Simulation summary

| Formula | Symmetry | System | Theory | Remark | Result | expt. |
|---|---|---|---|---|---|---|
| ScHfPt₄Si₂ | Amm2, #38 | - | AM05 | doubtful: it includes the strain energy of another functional's geometry | enthalpy of formation -1.14 eV per atom | - |
| Cr₂GaN | R3m, #160 | - | GAM | doubtful: differences from other cells or methods may come from unequal k-meshes, smearings or other settings | highest spin magnetic moment among all atomic sites 1.954 μB | Cr2GaN (P63/mmc): ordered moment = 1.56 μB (for Cr, 6 K, neutron powder diffraction) |
| Li2O | Fm-3m | (110) surface, 8.1 Å film | PBEsol+D3(BJ) | doubtful: it includes the strain energy of another functional's geometry | E_surf 1.59 J m-2 | - |
| NiSn₃ | P6₃/m, #176 | (0001)-oriented surface, t_film = 7.9 Å | rVV10 | doubtful | average DOS within approximately ±0.2 eV of the Fermi level 0.568 states/eV per atom | - |
| ScZrZn2 | P4/mmm | (110) surface, 11.5 Å film | HSE06 | doubtful: it includes the strain energy of another functional's geometry | E_surf 1.59 J m-2 | - |
| Co3Cu2Al8 | Cmmm | (110) surface, 19.6 Å film | HSE06 | - | computed Eg 0.00 eV | - |
| HfZr₃VN₅ | I4mm, #107 | - | PBEsol | not the ground state | polycrystalline transverse sound velocity 4.231 km/s; θD^el 625.0 K | - |
| GaBiTe₂ | R3̄m, #166 | - | HISS | - | computed lowest direct bandgap 0.508 eV | - |
| In₂Al₃N₅ | C2, #5 | - | AM05 | - | computed lowest direct bandgap 2.009 eV | - |
| ScCoNiGa | F4̄3m, #216 | neutral Co_{Sc} defect, 32-atom simulation cell | r2SCAN | - | average DOS within approximately ±0.4 eV of the Fermi level 0.353 states/eV per atom; spin polarization P close to the Fermi level 33.50 %; total spin moment per cell 14 μB; highest spin magnetic moment among all atomic sites 2.210 μB | - |
| NbAuAl₂ | P4/mmm, #123 | neutral Al_{Nb} defect, 32-atom simulation cell | LDA | - | average DOS within approximately ±0.4 eV of the Fermi level 0.435 states/eV per atom | - |
| PdNi₄ | I4/mmm, #139 | (100)-oriented surface, t_film = 8.9 Å | PBEsol | - | average DOS within approximately ±0.2 eV of the Fermi level 1.759 states/eV per atom; spin polarization P close to the Fermi level -78.61 %; highest spin magnetic moment among all atomic sites 0.823 μB | - |
| MgPd₂Zn | I4/mmm, #139 | neutral V_{Zn} defect, 32-atom host supercell, chemical potentials taken from the elemental phases | r²SCAN+SOC | - | formation energy E_f 1.89 eV | - |
| RbKZnGe | Amm2 | - | AM05 | - | enthalpy of formation -0.06 eV per atom | - |
| Fe2CoGe | F-43m | - | PBEsol+DMFT | - | highest long-lived on-site d-electron moment in the paramagnetic (PM) phase 2.488 μB; largest instantaneous d-shell magnetic moment 2.706 μB | - |
| TaSi₇C₈ | Cm, #8 | neutral V_{Si} defect (site 6 of 7), 32-atom host supercell, chemical potentials taken from the elemental phases | PET-OMAD-S (machine-learned potential) | - | formation energy E_f 6.42 eV | - |
| Nb2Mo4IrAl | Pm | neutral Nb-on-Ir antisite, 32-atom cell, from the pure elements | HSE06 | doubtful: it includes the strain energy of another functional's geometry | formation energy E_f 1.03 eV | - |
| LiFeTi₂O₆ | R3, #146 | Na_{Li} defect, sublattice concentration 1/4 | r2SCAN | not the ground state | total spin moment per cell 20 μB; highest spin magnetic moment among all atomic sites 4.022 μB | - |
| HfRuPtSi₂ | I4̄m2, #119 | - | PET-OMat-S (machine-learned potential) | - | elastic stiffness c44 68.30 GPa; Voigt-Reuss-Hill Poisson ratio ν_VRH 0.314; vL (polycrystal) 5.238 km/s; polycrystalline transverse sound velocity 2.727 km/s; θD^el 363.1 K | - |
| Mn₂Fe₄GeGa | Amm2, #38 | - | HSEsol | - | total magnetic moment per atom 2.13 Bohr magnetons per atom | - |
| V₄InC₂As | P6̄m2, #187 | - | PET-OMat-S (machine-learned potential) | - | enthalpy of formation -0.48 eV per atom | - |
| Hf₄S₃Se₅ | Pm, #6 | Bi_{Se} defect (site 2 of 5), sublattice concentration 1/10 | optB88-vdW | doubtful | total spin moment per cell 0.095 μB; highest spin magnetic moment among all atomic sites 0.043 μB | - |
| Sn₅Ge₁₁ | P4̄m2, #115 | neutral V_{Sn} defect (site 3 of 3), 32-site supercell, μ_Sn at the Sn-rich limit | r2SCAN | doubtful | formation energy E_f 1.86 eV | - |
| CaPdBN | P4/nmm, #129 | Sr_{Ca} defect, sublattice concentration 1/16 | PBEsol | - | substitutional energy 0.30 eV | - |